Computed values

As measured, Mg (P63/mmc) has a volume of 23.24 Å³/atom (diffraction).
Q: What does r2SCAN meta-GGA give for hcp magnesium (space group P6$_3$/mmc)?
A: The cell volume per atom is 22.6 A^3/atom.

Task: estimate the r2SCAN meta-GGA result for WTa$_2$N$_3$ (space group P$\bar{6}$).
Answer: frequency of the lowest Γ-point optical mode (negative values denote imaginary frequencies) 138.3 cm⁻¹

Task: estimate the WC result for NbMoN (space group P3m1).
Answer: electronic density of states near the Fermi level (within about 0.2 eV) 0.619 states/eV per atom and mean Fermi velocity ⟨v$_F$⟩ 5.467 10⁵ m/s

Q: What does EAM (force field) give for hcp rhenium (space group P6$_3$/mmc) ((10$\bar{1}$0) plane strained biaxially by +1.5%)?
A: The frequency of the lowest Γ-point optical mode (negative values denote imaginary frequencies) is 121.7 cm⁻¹.

Q: What does GW (G0W0@PBEsol) give for cubic rubidium sulfide (under 4 GPa)?
A: The theoretical E$_{gap}$ is 3.92 eV.

Q: What does Tersoff (force field) give for ordered Ge$_{0.25}$Si$_{0.75}$ (space group Fmm2)?
A: The cell volume per atom is 21.9 A^3/atom.

In experiments on unstrained BAs (zinc blende, F-43m), the bulk modulus is 148 GPa.
Task: estimate the GGA-PBEsol result for cubic boron arsenide (uniaxially strained by +2.4% along [001]).
Answer: bulk modulus B 132 GPa

When CoAl (Pm-3m) is measured, a = 2.86 Å (CsCl type) and the density is 6.14 g/cm³ (B2, from lattice parameters).
Q: What does GGA-PBEsol give for CsCl-type cobalt aluminide?
A: The cell parameter a is 2.820 Å, the mass per unit volume is 6.359 g/cc and the average nearest-neighbor distance is 2.442 Å.

Task: estimate the DFT-LDA result for Ti$_3$MgB$_8$ (space group P6/mmm) (remark: doubtful: it includes the strain energy of another functional's geometry).
Answer: excess enthalpy over a mechanical mixture of P6/mmm MgB$_2$ and P6/mmm TiB$_2$ 46.23 meV atom⁻¹

In experiments on TiNiSn (F-43m), the Poisson's ratio is 0.271 (half-Heusler, polycrystal, hot-pressed) and the Debye temperature is 417 K (calorimetric, low-temperature specific heat).
Task: estimate the GGA-PBEsol result for half-Heusler titanium nickel tin.
Answer: VRH Poisson's ratio 0.272, polycrystalline longitudinal sound velocity 5.651 km s⁻¹, v$_t$ (polycrystal) 3.162 km s⁻¹ and Debye temperature from elastic wave velocities 408.8 K

Q: What does HSE06 hybrid DFT give for SnSi3 (space group P3m1) (-1% biaxial strain in the (0001) plane)?
A: The theoretical min. direct gap is 0.873 eV.

Task: estimate the GGA-PBEsol result for Au$_3$CsTe$_2$ (space group P$\bar{3}$m1) (in the unit cell of CsAu$_3$Se$_2$).
Answer: m$_e$* 0.23 mₑ

Q: What does GGA-PBEsol give for SnCaF$_6$ (space group Fm$\bar{3}$m)?
A: The cell volume per atom is 18.8 A^3/atom.

Task: estimate the GGA-PBEsol result for palladium (space group Fm$\bar{3}$m) ((001) plane strained biaxially by +1.5%).
Answer: ρλ perpendicular to the c-axis 4.014 10⁻¹⁶ Ω m², ρ$_{0λ}$ along c 4.148 10⁻¹⁶ Ω m², E$_{strain}$ 2.306 meV atom⁻¹ and average in-plane stress (tensile positive) 1.638 GPa

Q: What does GGA-PBE give for Hg$_3$BeS$_4$ (space group P$\bar{4}$3m) (remark: doubtful: it includes the strain energy of another functional's geometry)?
A: The excess enthalpy over a mechanical mixture of F$\bar{4}$3m HgS and F$\bar{4}$3m BeS is 40.82 meV atom⁻¹.

Q: What does GGA-PBEsol give for MoGeSi (space group Fdd2)?
A: The v$_t$ (polycrystal) is 3.602 km s⁻¹ and the Debye temperature from elastic wave velocities is 495.3 K.

Q: What does DFT-LDA give for ordered Ga$_{0.5}$Al$_{0.5}$Sb (space group P$\bar{4}$m2) ((001) plane strained biaxially by +0.75%)?
A: The cell volume per atom is 28.3 A^3/atom.

Task: estimate the GGA-PBE result for AlB2-type tantalum diboride.
Answer: ρλ perpendicular to the c-axis 5.869 10⁻¹⁶ Ω m² and ρ$_{0λ}$ along c 5.682 10⁻¹⁶ Ω m²

Task: estimate the GGA-PBEsol result for TaHfN$_2$ (space group P$\bar{6}$m2).
Answer: mass per unit volume 14.79 g/cc, average nearest-neighbor distance 2.207 Å, cell parameter a 3.017 Å, unit cell dimension c 5.519 Å and average Ta-site bond length (6 nearest neighbors) 2.191 Å

Task: estimate the r2SCAN meta-GGA result for Pd$_2$La (space group P6/mmm) (in the unit cell of LaCu$_2$).
Answer: electronic density of states near the Fermi level (within about 0.2 eV) 0.634 states/eV per atom, mean Fermi velocity ⟨v$_F$⟩ 4.098 10⁵ m/s, intraband plasma frequency ω$_p$ (isotropic average) 3.991 eV, free-carrier plasma energy in the ab plane 4.048 eV, ħω_p,c 3.875 eV and direction-averaged resistivity scaling figure of merit (ρ$_{0λ}$) 14.13 10⁻¹⁶ Ω m²

Q: What does r2SCAN meta-GGA give for ordered PbS$_{0.5}$Se$_{0.5}$ (space group P3m1)?
A: The heat of formation is -0.62 eV/atom.

When BN (F-43m) is measured, the shear modulus is 405 GPa (cubic, polycrystal, 298 K, binderless sintered, grain size 2-12 um), the Young's modulus is 850 GPa (cubic, polycrystal, bulk, 100 nm indent depth, nanoindentation), the C11 is 820 GPa (cubic, 298 K), the C12 is 190 GPa (cubic, 298 K), the C44 is 480 GPa (cubic) and the Poisson's ratio is 0.15 (cubic).
Task: estimate the PET-OMAD-S (machine-learned potential) result for BN (space group F-43m).
Answer: Voigt–Reuss–Hill shear modulus 337.3 GPa, aggregate Young's modulus Y (VRH) 772.9 GPa, single-crystal elastic constant C11 708.0 GPa, single-crystal elastic constant C12 191.6 GPa, single-crystal elastic constant C44 403.3 GPa and VRH Poisson's ratio 0.146

Q: What does GGA-PBEsol give for LiCu2Ge (space group Fm-3m)?
A: The bulk modulus B is 105 GPa.

Task: estimate the DFT-LDA result for ScAlN2 (space group C2/m).
Answer: cell volume per atom 11.2 A^3/atom